Computed values

Task: estimate the vdW-DF-C09 result for orthorhombic PdPt₂Ta in Pmmn ((001)-plane biaxial strain: -0.8%).
Answer: near-Fermi-level density of states (DOS, window half-width ≈ 0.2 eV) 0.418 states/eV per atom

Task: estimate the LDA result for monoclinic Au₃Cu₂La₂ in C2/m (at 3 GPa).
Answer: near-Fermi-level density of states (DOS, window half-width ≈ 0.2 eV) 0.577 states/eV per atom

Q: What does HISS give for monoclinic CuNi₃Co₃ in Cm (lattice fixed to that of Co₃Pt₃Cu)?
A: The near-Fermi-level density of states (DOS, window half-width ≈ 0.2 eV) is 0.310 states/eV per atom, the spin polarization near E_F is -30.93 % and the highest spin moment of any atom is 2.433 μ_B.

Q: What does LDA give for TaNb2N3 in Immm (at 6 GPa)?
A: The near-Fermi-level density of states (DOS, window half-width ≈ 0.2 eV) is 0.452 states/eV per atom.

Task: estimate the HSE06 result for monoclinic CrMnB₈ in P2/m.
Answer: near-Fermi-level density of states (DOS, window half-width ≈ 0.2 eV) 0.053 states/eV per atom, spin polarization near E_F 2.77 % and highest spin moment of any atom 0.890 μ_B

Q: What does optB86b-vdW give for cubic CdAuLaCa in F4̄3m (lattice fixed to that of CaLaAuZn)?
A: The near-Fermi-level density of states (DOS, window half-width ≈ 0.2 eV) is 0.684 states/eV per atom and the mean magnitude of the group velocity on the Fermi surface is 4.278 10⁵ m/s.

Q: What does r2SCAN give for monoclinic SnAu₂SbBi₂ in Cm (at 4 GPa) (remark: doubtful: the k-mesh, or the interpolation on it, may be too coarse)?
A: The near-Fermi-level density of states (DOS, window half-width ≈ 0.2 eV) is 0.330 states/eV per atom.

Task: estimate the SOGGA result for Hf2CrSi2 in C2/m.
Answer: near-Fermi-level density of states (DOS, window half-width ≈ 0.2 eV) 0.637 states/eV per atom, spin polarization near E_F 17.05 % and highest spin moment of any atom 0.771 μ_B

Task: estimate the GAM result for L12 Mn3Ge in Pm-3m (+1.6% biaxial strain in the (111) plane).
Answer: near-Fermi-level density of states (DOS, window half-width ≈ 0.2 eV) 1.159 states/eV per atom, mean magnitude of the group velocity on the Fermi surface 2.882 10⁵ m/s, spin polarization near E_F -62.31 %, highest spin moment of any atom 3.721 μ_B, strain energy 2.112 meV/atom and average in-plane stress (tensile positive) 2.175 GPa
In the lab, unstrained Mn3Ge (Pm-3m) shows an ordered moment of 0.87 μB (powder, for Mn, saturation magnetisation per Mn).

Task: estimate the r2SCAN result for tetragonal CoNi₄La₂Si₃ in P4̄m2 (under +5.4% shear between [100] and [001]).
Answer: near-Fermi-level density of states (DOS, window half-width ≈ 0.2 eV) 0.724 states/eV per atom, spin polarization near E_F -16.48 %, highest spin moment of any atom 1.941 μ_B, strain energy 10.48 meV/atom and shear stress component 3.843 GPa

Task: estimate the HSE06 result for NbRu4Al3 in Cmmm (-1.6% biaxial strain in the (100) plane).
Answer: near-Fermi-level density of states (DOS, window half-width ≈ 0.2 eV) 0.234 states/eV per atom, strain energy 10.96 meV/atom and average in-plane stress (tensile positive) -8.242 GPa

Q: What does vdW-DF3-opt1 give for tetragonal PdIrLaSb₂ in P4/nmm?
A: The near-Fermi-level density of states (DOS, window half-width ≈ 0.2 eV) is 0.407 states/eV per atom.

Q: What does SCAN give for TiNi4Au in F-43m (at 5 GPa)?
A: The near-Fermi-level density of states (DOS, window half-width ≈ 0.2 eV) is 0.598 states/eV per atom.

Task: estimate the PBEsol result for tetragonal Ir₅NiCr₂ in I4/mmm.
Answer: near-Fermi-level density of states (DOS, window half-width ≈ 0.2 eV) 1.002 states/eV per atom, spin polarization near E_F 38.19 %, Hill-averaged shear modulus G_H 205.2 GPa, Hill-averaged Young's modulus 508.1 GPa, C11 642.8 GPa and C12 120.8 GPa

Q: What does PBEsol give for tetragonal NbW₅ in P4/mmm?
A: The near-Fermi-level density of states (DOS, window half-width ≈ 0.2 eV) is 0.423 states/eV per atom.

Q: What does v2-sregTM give for orthorhombic Sn₃GaIn₂Ag₂ in C222 ((100)-plane biaxial strain: +2%) (remark: doubtful)?
A: The near-Fermi-level density of states (DOS, window half-width ≈ 0.2 eV) is 0.347 states/eV per atom.

Q: What does rVV10 give for tetragonal FeMn₂Nb in P4/mmm (lattice fixed to that of NbRu₂Fe)?
A: The near-Fermi-level density of states (DOS, window half-width ≈ 0.2 eV) is 1.477 states/eV per atom, the mean magnitude of the group velocity on the Fermi surface is 2.278 10⁵ m/s, the spin polarization near E_F is 5.21 %, the highest spin moment of any atom is 2.284 μ_B, the magnetocrystalline anisotropy energy E_MCA (positive favors an easy axis) is -0.005 meV/atom and the uniaxial magnetocrystalline anisotropy constant K_u (positive for easy axis) is -0.057 MJ/m³.

Task: estimate the HSE12s result for LaPtSi2 in Cmcm.
Answer: near-Fermi-level density of states (DOS, window half-width ≈ 0.2 eV) 0.345 states/eV per atom

Task: estimate the WC result for cubic Pt₆Ti₂B in Fm3̄m.
Answer: near-Fermi-level density of states (DOS, window half-width ≈ 0.2 eV) 1.458 states/eV per atom, spin polarization near E_F 43.07 % and highest spin moment of any atom 0.644 μ_B

Q: What does r2SCAN give for tetragonal CoTa₅ in P4/mmm?
A: The near-Fermi-level density of states (DOS, window half-width ≈ 0.2 eV) is 0.928 states/eV per atom, the Hill-averaged shear modulus G_H is 51.32 GPa, the Hill-averaged Young's modulus is 142.5 GPa, the C11 is 269.5 GPa, the C12 is 209.6 GPa and the C13 is 169.5 GPa.

Q: What does SCAN+rVV10 give for SrIr3Zn2 in P6/mmm?
A: The near-Fermi-level density of states (DOS, window half-width ≈ 0.2 eV) is 1.107 states/eV per atom.

Q: What does LDA give for tetragonal CoRuSc₄ in I422 (at 4 GPa)?
A: The near-Fermi-level density of states (DOS, window half-width ≈ 0.2 eV) is 1.019 states/eV per atom.

Task: estimate the TM result for tetragonal NiCuRu₄Ta₂ in P4/mmm.
Answer: near-Fermi-level density of states (DOS, window half-width ≈ 0.2 eV) 0.760 states/eV per atom

Task: estimate the rMS-RPBEl result for Ta4TiVFe2 in P4/mmm (remark: doubtful: a missing or small moment may come from starting with too little spin, or none).
Answer: near-Fermi-level density of states (DOS, window half-width ≈ 0.2 eV) 0.633 states/eV per atom

Q: What does PBEsol give for monoclinic Si₄C₃Ge in Pm?
A: The near-Fermi-level density of states (DOS, window half-width ≈ 0.2 eV) is 0.134 states/eV per atom.

Q: What does PBEsol give for rhombohedral Al₃CuIr₃ in R3m (lattice fixed to that of Ni₃CuAl₃)?
A: The near-Fermi-level density of states (DOS, window half-width ≈ 0.2 eV) is 0.555 states/eV per atom.

Task: estimate the LDA+U result for rhombohedral CuAuSO in R3m.
Answer: near-Fermi-level density of states (DOS, window half-width ≈ 0.2 eV) 0.529 states/eV per atom and mean magnitude of the group velocity on the Fermi surface 3.018 10⁵ m/s

Task: estimate the r2SCAN+rVV10 result for a two-dimensional crystal of Ti₄Se₃Te₅.
Answer: near-Fermi-level density of states (DOS, window half-width ≈ 0.2 eV) 0.364 states/eV per atom

Q: What does rVV10 give for tetragonal CoGe₂ in I4/mcm?
A: The near-Fermi-level density of states (DOS, window half-width ≈ 0.2 eV) is 0.488 states/eV per atom.

Q: What does revTPSS give for tetragonal SnMgSTe in P4/mmm (at 2 GPa)?
A: The near-Fermi-level density of states (DOS, window half-width ≈ 0.2 eV) is 0.037 states/eV per atom.

Task: estimate the r2SCAN result for monoclinic AlIn₃N₂Sb₂ in Cm.
Answer: near-Fermi-level density of states (DOS, window half-width ≈ 0.2 eV) 0.338 states/eV per atom

Task: estimate the PBEsol result for tetragonal Ni₂AuCuCo in P4mm ((001)-plane biaxial strain: -0.8%).
Answer: near-Fermi-level density of states (DOS, window half-width ≈ 0.2 eV) 0.995 states/eV per atom, spin polarization near E_F -55.42 %, highest spin moment of any atom 1.783 μ_B, strain energy 0.741 meV/atom and average in-plane stress (tensile positive) -1.154 GPa